Calculated properties

GaAlS3 [C2/m, #12]
functional: DFT (PBE)
mean atomic volume: 19.5 Å³ per atom

TaVN2 [P-6m2, #187]
functional: MACE-MPA-0 (machine-learned potential)
mean atomic volume: 9.9 Å³ per atom

L10 PtZn [P4/mmm]
functional: PET-OMAD-S (machine-learned potential)
mean atomic volume: 13.9 Å³ per atom
observed: volume 14.40 Å³/atom (diffraction)

InGa2AuSb4 [Pm, #6]
functional: DFT (PBE)
mean atomic volume: 31.5 Å³ per atom